| Formula | Space group | Case | Method | Remark | Result | experimental value |
|---|---|---|---|---|---|---|
| monoclinic Fe$_3$PdNi$_2$ | C2/m | -1% biaxial strain in the (001) plane | WC | - | density of states within about 0.2 eV of the Fermi energy 0.799 states/eV per atom; spin polarization near the Fermi level -59.69 %; largest on-site spin moment 2.770 μ_B | - |
| orthorhombic GeSn$_4$C | Imm2 | - | LDA | - | density of states within about 0.2 eV of the Fermi energy 0.307 states/eV per atom | - |
| trigonal NbWSe$_3$Te | P3m1 | - | LDA | - | density of states within about 0.2 eV of the Fermi energy 0.678 states/eV per atom | - |
| A15 V$_3$Ga | - | - | PBEsol | - | density of states within about 0.2 eV of the Fermi energy 1.846 states/eV per atom; spin polarization near the Fermi level -0.55 %; largest on-site spin moment 0.050 μ_B | - |
| orthorhombic PdAuSn$_8$ | C222 | +2% biaxial strain in the (001) plane | WC | - | density of states within about 0.2 eV of the Fermi energy 0.468 states/eV per atom | - |
| NiAs-type FeS | P6$_3$/mmc | on the lattice of FeSe | PBE | - | density of states within about 0.2 eV of the Fermi energy 1.333 states/eV per atom; spin polarization near the Fermi level -43.15 %; largest on-site spin moment 2.835 μ_B | unstrained FeS (NiAs type, P63/mmc): ordered moment = 4 μB (for Fe) |
| tetragonal NaCuB$_2$Te$_4$ | I422 | at 2 GPa | PBE | - | density of states within about 0.2 eV of the Fermi energy 0.129 states/eV per atom | - |
| hexagonal WSi | P$\bar{6}$m2 | - | rSCAN | - | density of states within about 0.2 eV of the Fermi energy 0.302 states/eV per atom; mean Fermi velocity ⟨v$_F$⟩ 5.093 10⁵ m/s | - |
| tetragonal ZrSnSe$_4$ | P$\bar{4}$m2 | - | PW91 | - | density of states within about 0.2 eV of the Fermi energy 0.197 states/eV per atom | - |
| famatinite-type Cu$_3$AsSe$_4$ | - | - | RPBE | - | density of states within about 0.2 eV of the Fermi energy 0.324 states/eV per atom | - |
| cubic ordered Ta$_{0.5}$Nb$_{0.5}$Co$_3$ | Fm$\bar{3}$m | - | r2SCAN | doubtful: the average over energy may be far from the value at the Fermi level itself, and can even change the other way | density of states within about 0.2 eV of the Fermi energy 0.733 states/eV per atom | - |
| orthorhombic BaPb | Cmcm | - | LDA+SOC | - | density of states within about 0.2 eV of the Fermi energy 0.467 states/eV per atom; mean Fermi velocity ⟨v$_F$⟩ 3.449 10⁵ m/s | - |
| rhombohedral Li$_2$Cd$_2$NP | R3m | +3% shear strain between [0001] and [11-20] | PBEsol | - | density of states within about 0.2 eV of the Fermi energy 0.056 states/eV per atom; energy relative to the unstrained structure 1.846 meV/atom; shear stress τ 1.278 GPa | - |
| orthorhombic Ni$_3$Cu$_3$Sn$_2$ | Amm2 | -4.5% biaxial strain in the (001) plane, other dimensions held | PBE | - | density of states within about 0.2 eV of the Fermi energy 0.499 states/eV per atom; energy relative to the unstrained structure 63.20 meV/atom; average in-plane stress (σ$_{xx}$ + σ$_{yy}$)/2 (tensile > 0) -18.25 GPa | - |
| CdZn9 | Amm2 | at 2.5 GPa | LDA | - | density of states within about 0.2 eV of the Fermi energy 0.225 states/eV per atom | - |
| trigonal In$_2$PbGeO$_4$ | P$\bar{3}$m1 | at 4 GPa | WC | - | density of states within about 0.2 eV of the Fermi energy 0.365 states/eV per atom | - |
| orthorhombic TiTaAl$_6$ | Cmmm | - | PBE | - | density of states within about 0.2 eV of the Fermi energy 0.290 states/eV per atom | - |
| orthorhombic ordered Zr$_{0.2}$Ti$_{0.8}$N | Immm | at 3 GPa | AM05 | - | density of states within about 0.2 eV of the Fermi energy 0.384 states/eV per atom | - |
| tetragonal Ca$_2$TiRuO$_6$ | P4/mmm | on the lattice of Sr2TiRuO6 | rVV10 | - | density of states within about 0.2 eV of the Fermi energy 0.361 states/eV per atom; spin polarization near the Fermi level 25.00 % | - |
| monoclinic AgCu$_5$Sn$_2$ | Pm | +0.5% biaxial strain in the (001) plane | LDA | - | density of states within about 0.2 eV of the Fermi energy 0.266 states/eV per atom; energy relative to the unstrained structure 0.307 meV/atom; average in-plane stress (σ$_{xx}$ + σ$_{yy}$)/2 (tensile > 0) 0.705 GPa | - |
| LaHg2 | P6/mmm | -3% biaxial strain in the (0001) plane, other dimensions held | r2SCAN | - | density of states within about 0.2 eV of the Fermi energy 0.719 states/eV per atom; mean Fermi velocity ⟨v$_F$⟩ 5.018 10⁵ m/s; energy relative to the unstrained structure 30.57 meV/atom; average in-plane stress (σ$_{xx}$ + σ$_{yy}$)/2 (tensile > 0) -6.611 GPa | - |
| hcp Co | P63/mmc | - | PBEsol | - | density of states within about 0.2 eV of the Fermi energy 0.884 states/eV per atom; spin polarization near the Fermi level -63.89 %; largest on-site spin moment 1.649 μ_B | ordered moment = 1.71 μB (powder, for Co) |
| tetragonal PdZrP$_2$ | P4/nmm | - | PBE | - | density of states within about 0.2 eV of the Fermi energy 0.532 states/eV per atom | - |
| cubic NbRuSi | F$\bar{4}$3m | on the lattice of VRuSi | r²SCAN+rVV10 | - | density of states within about 0.2 eV of the Fermi energy 1.008 states/eV per atom; mean Fermi velocity ⟨v$_F$⟩ 3.749 10⁵ m/s | - |